Computed values

CsCl-type BeNi / GGA-PBEsol / DOS within ~0.2 eV of E_F 0.482 states/eV per atom / average v_F 4.303 10⁵ m/s
TaAl3 (tantalum trialuminide), slab model of the (100) surface, with a thickness of about 8 Å / LDA / DOS within ~0.2 eV of E_F 0.535 states/eV per atom
RuCo3Ni2 (Pmmm), (110) surface, 6.1 Å film / r²SCAN / DOS within ~0.2 eV of E_F 0.990 states/eV per atom / spin polarization ratio near the Fermi energy -43.54 % / max. atomic spin moment m_s 1.971 μB
S4SnV (C2/m, #12), two-dimensional structure, 2-layer slab / LDA (remark: doubtful: the cells may differ in a second way, such as a distortion that only some of them made, so their differences needn't come from the stated change) / DOS within ~0.2 eV of E_F 0.464 states/eV per atom / spin polarization ratio near the Fermi energy 40.00 % / max. atomic spin moment m_s 0.543 μB
HfSeTe (P3m1, #156), two-dimensional structure, 2-layer slab / GGA-PBE / DOS within ~0.2 eV of E_F 0.209 states/eV per atom
Ag2CuSn (Pmn21), (100) surface, 9.5 Å film / GGA-PBE / DOS within ~0.2 eV of E_F 0.248 states/eV per atom
(110)-oriented B2 MnNi surface, thickness t = 10.1 Å / GGA-PBE / DOS within ~0.2 eV of E_F 0.604 states/eV per atom / spin polarization ratio near the Fermi energy -26.96 % / max. atomic spin moment m_s 3.568 μB
(110)-oriented B2 AlSc surface (Pm-3m, #221), thickness t = 21.3 Å / RPBE / DOS within ~0.2 eV of E_F 0.505 states/eV per atom
(10-10)-oriented InLaPd2 surface (P63/mmc, #194), thickness t = 4.0 Å / GGA-PBE / DOS within ~0.2 eV of E_F 0.721 states/eV per atom
TiS2 (P-3m1) / GGA-PBEsol / DOS within ~0.2 eV of E_F 0.195 states/eV per atom / average v_F 3.510 10⁵ m/s
(0001)-oriented CoNi3 surface (P63/mmc, #194), thickness t = 8.0 Å / LDA / DOS within ~0.2 eV of E_F 1.444 states/eV per atom / spin polarization ratio near the Fermi energy -75.27 % / max. atomic spin moment m_s 1.712 μB
(101)-oriented AgAu surface (P4/mmm, #123), thickness t = 14.1 Å / GGA-PBE / DOS within ~0.2 eV of E_F 0.260 states/eV per atom
LiZnP (lithium zinc phosphide), slab model of the (110) surface, t ≈ 8 Å, outermost Li atoms replaced with Hg / r²SCAN / DOS within ~0.2 eV of E_F 0.344 states/eV per atom
NiAl, (110) film, about 12 Å thick, with Cu for the outermost Al / AM05 / DOS within ~0.2 eV of E_F 0.551 states/eV per atom
(100)-oriented HfNTi surface (Pmn21, #31), thickness t = 9.4 Å / GGA-PBE / DOS within ~0.2 eV of E_F 0.794 states/eV per atom
Mo (Im-3m) / LDA (VWN) / DOS within ~0.2 eV of E_F 0.642 states/eV per atom / average v_F 7.802 10⁵ m/s
CdSr, slab model of the (110) surface, t ≈ 11 Å, outermost Sr atoms replaced with La / LDA (VWN) / DOS within ~0.2 eV of E_F 0.881 states/eV per atom
(11-20)-oriented HfN2Ta surface (P-6m2, #187), thickness t = 6.1 Å / vdW-DF2 / DOS within ~0.2 eV of E_F 0.453 states/eV per atom
(010)-oriented Al4TaTi surface (Amm2, #38), thickness t = 5.9 Å / GGA-PBEsol / DOS within ~0.2 eV of E_F 0.646 states/eV per atom
(11-20)-oriented ordered Zr0.5Ti0.5N surface (P-6m2, #187), thickness t = 4.6 Å / LDA / DOS within ~0.2 eV of E_F 0.732 states/eV per atom
(11-20)-oriented AsINi2 surface (P-6m2, #187), thickness t = 5.6 Å / LDA / DOS within ~0.2 eV of E_F 0.617 states/eV per atom
AgLi2Pb (F-43m, #216) / GGA-PBE / DOS within ~0.2 eV of E_F 0.264 states/eV per atom / average v_F 10.22 10⁵ m/s
(110)-oriented CsCl-type CoSi surface, thickness t = 17.7 Å / WC / DOS within ~0.2 eV of E_F 0.712 states/eV per atom / spin polarization ratio near the Fermi energy -30.06 % / max. atomic spin moment m_s 0.585 μB
CoNi (P-6m2, #187) / r²SCAN / DOS within ~0.2 eV of E_F 0.918 states/eV per atom / average v_F 3.566 10⁵ m/s / spin polarization ratio near the Fermi energy -71.95 % / max. atomic spin moment m_s 1.899 μB [observed: CoNi (alloy, Fm-3m): ordered moment 1.8 μB (for Co, neutron diffuse scattering)]